DFT results

Calculations on Co4Ga3Ge in P4/mmm with DFT-HSE06 (remark: doubtful) yield a mean atomic volume of 12 Å³/atom.

With DFT-PBEsol, we obtain for ordered In0.5Ga0.5Sb0.25As0.75 in C2 a mean atomic volume of 27 Å³/atom.

With DFT-PBEsol, we obtain for LaAgBi2 in P4/nmm a mean atomic volume of 27 Å³/atom.

Calculations on HfW2O8 in P-3m1 ((0001) biaxial strain, ε = -0.8%) with HSE06+D3 yield a mean atomic volume of 17 Å³/atom.

Calculations on SrPdP in P63/mmc with HSE03+SOC yield a mean atomic volume of 22 Å³/atom.

Calculations on NbV2Rh3 in P4/mmm with SCAN yield a mean atomic volume of 14 Å³/atom.

With DFT-PBEsol, we obtain for ordered LaTe0.5S0.5 in P63/mmc a mean atomic volume of 28 Å³/atom.

With revTPSS, we obtain for CsCl-type ScRu a mean atomic volume of 16 Å³/atom. Experimentally, it has a volume of 16.43 Å³/atom (diffraction).